DFT (r2SCAN) predicts that Fe4 La2 O11 Sr2 (P4/mmm) has a ΔEf of -2.56 eV per atom.
DFT (r2SCAN) predicts that BaThAt6 (P21) has a ΔEf of -1.39 eV per atom.
DFT (PBE) predicts that Hf1 Rh2 Ta1 (P4/mmm) has a ΔEf of -0.59 eV per atom.
PBE+U gives Li3Co2Fe2O8 (C2/m) a ΔEf of -1.66 eV per atom.
DFT (r2SCAN) predicts that Al1 O6 Os2 (P2_1/m) has a ΔEf of -1.46 eV per atom.
r2SCAN+rVV10 gives Ge1 Ni1 S1 (Pca2_1) a ΔEf of -0.44 eV per atom.
r2SCAN+U gives Fe1 Ni2 O6 (P-31m) a ΔEf of -0.81 eV per atom.
hybrid DFT (HSE06) predicts that beta-lithium orthophosphate has a ΔEf of -2.51 eV per atom. When it is measured, the formation enthalpy is -2096 kJ/mol (powder, 298.15 K, evaluated thermochemical data).
DFT (r2SCAN) predicts that PbBi2TiO6 (P21) has a ΔEf of -1.85 eV per atom.
r2SCAN+rVV10 gives Bi1 Li1 O2 (Ibam) a ΔEf of -1.63 eV per atom.
DFT (r2SCAN) predicts that Tl2MnCl6 (Fm-3m) has a ΔEf of -1.25 eV per atom.
DFT (PBE) predicts that Pr1 Zn2 (P6/mmm) has a ΔEf of -0.34 eV per atom.
r2SCAN+D4 predicts that Br3 O10 P5 (R3m) has a ΔEf of -1.69 eV per atom.
r2SCAN+rVV10 gives plumboselite (Pb3O2(SeO3)) (Cmc2_1) a ΔEf of -1.23 eV per atom.
r2SCAN+rVV10 predicts that Ni2 P2 Rb1 (I4/mmm) has a ΔEf of -0.56 eV per atom.
DFT (r2SCAN) predicts that Ca2 F7 Lu1 (Aem2) has a ΔEf of -4.29 eV per atom.
HSEsol predicts that Cu4TiS4 (I-42m) has a ΔEf of -0.78 eV per atom.
r2SCAN+U predicts that F6 H2 Mg1 Mn1 (P2_1/c) has a ΔEf of -2.65 eV per atom.
DFT (r2SCAN) predicts that ZrSiSe (zirconium silicon selenide) (P4/nmm) has a ΔEf of -1.20 eV per atom.
r2SCAN+rVV10 gives LiI (P63/mmc) a ΔEf of -1.36 eV per atom. Experimentally, LiI (cubic, Fm-3m) has a formation enthalpy of -270.3 kJ/mol (298 K).
DFT (r2SCAN) predicts that Ni6SnSe2 (I4mm) has a ΔEf of -0.20 eV per atom.
r2SCAN+rVV10 gives I1 In1 S3 Ta1 (Pca2_1) a ΔEf of -0.91 eV per atom.
DFT (r2SCAN) gives Cr2 Si6 W1 (Fmmm) a ΔEf of -0.25 eV per atom.
r2SCAN+U+rVV10 gives Mn1 O4 Zn3 (P3m1) a ΔEf of -1.75 eV per atom.